When In<sub>3</sub>PAsSb (space group Cm, No. 8) is calculated with CAM-B3LYP, the computed direct band gap is 2.583 eV. When Ca2CdZn3Se6 (space group P3m1) is calculated with TASK, the computed direct band gap is 2.782 eV. When Sc<sub>2</sub>In<sub>2</sub>Ga<sub>3</sub>N<sub>7</sub> (space group R3m, No. 160) is calculated with HSE06, the computed direct band gap is 2.179 eV. When CuInSSe (space group I2<sub>1</sub>2<sub>1</sub>2<sub>1</sub>, No. 24) is calculated with r2SCAN, the computed direct band gap is 0.198 eV. Experiment gives CuInSSe (alloy, I-42d) a band gap of 1.2 eV. We ran r2SCAN on Y<sub>6</sub>WO<sub>12</sub> (space group R-3, No. 148) (+3% biaxial strain in (11-20), no Poisson relaxation) and found that its computed direct band gap is 3.643 eV. We ran TASK on Y<sub>2</sub>In<sub>2</sub>GaN<sub>5</sub> (space group R-3m, No. 166) (lattice fixed to that of Sc<sub>2</sub>In<sub>2</sub>GaN<sub>5</sub>) and found that its computed direct band gap is 2.823 eV. We ran AM05 on KCuSe (space group Cmcm, No. 63) and found that its computed direct band gap is 1.826 eV. We ran r²SCANh on 3R-indium monoselenide and found that its computed direct band gap is 1.224 eV. As measured, it has a smallest direct gap of 1.35 eV (rhombohedral). We ran HISS on Cd<sub>2</sub>BiSbO<sub>6</sub> (space group R-3, No. 148) (lattice fixed to that of Zn<sub>2</sub>BiSbO<sub>6</sub>) and found that its computed direct band gap is 4.211 eV. When Ba2NF (space group R-3m) (+1.6% biaxial strain in the (0001) plane) is calculated with r2SCAN, the computed direct band gap is 1.176 eV. We ran evGW0@PBEsol on Cs<sub>2</sub>K<sub>2</sub>Mg<sub>4</sub>Bi<sub>3</sub>Sb (space group I4mm, No. 107) and found that its computed direct band gap is 1.105 eV. When Hf<sub>2</sub>Zr<sub>2</sub>S<sub>3</sub>Se<sub>5</sub> (space group P3m1, No. 156) (+3% equibiaxial strain in (0001)) is calculated with HISS, the computed direct band gap is 2.236 eV.